At the HSE06 level, ordered InTe0.5S0.5(100) in No. 31 (6.3 Å film) (remark: doubtful: the step to a band edge, which was taken from another method's bands, may not hold here) shows a calculated direct gap Eg,dir of 0.801 eV.
At the HSE06@PBE level, a sheet of TlInAl2Br8 in P-1 (2 layers) shows a calculated direct gap Eg,dir of 3.009 eV.
According to HSE06@PBE, aluminium arsenide(110) (8.1 Å film) has a calculated direct gap Eg,dir of 2.415 eV. In the lab, bulk AlAs (zinc blende, F-43m) shows a smallest direct gap of 2.9 eV (photoresponse of surface barrier contact).
At the HSE06@PBE level, SnSi2Ge3 in No. 31 (remark: doubtful: the step to a band edge, which was taken from another method's bands, may not hold here) shows a calculated direct gap Eg,dir of 0.928 eV.
At the PBE0@PBE level, a sheet of 24H-CdI2 in P3m1 (3 layers) shows a calculated direct gap Eg,dir of 4.142 eV. As measured, CdI2 (P63mc) has a smallest direct gap of 3.8 eV (at an unstated temperature, by optical reflectivity, on a single crystal).
According to SCAN, ordered In0.5Al0.5Sb(11-20) in No. 156 (6.7 Å film) has a calculated direct gap Eg,dir of 1.096 eV.
At the revPBE+D3(BJ) level, the (11-20) surface of wurtzite MgO in P63mc (6.6 Å film) shows a calculated direct gap Eg,dir of 3.060 eV. In the lab, bulk MgO (Fm-3m) shows a band gap of 7.83 eV.
According to RPBE, a (001)-oriented surface of reidite (zirconium orthosilicate) (8.0 Å film) has a calculated direct gap Eg,dir of 3.912 eV.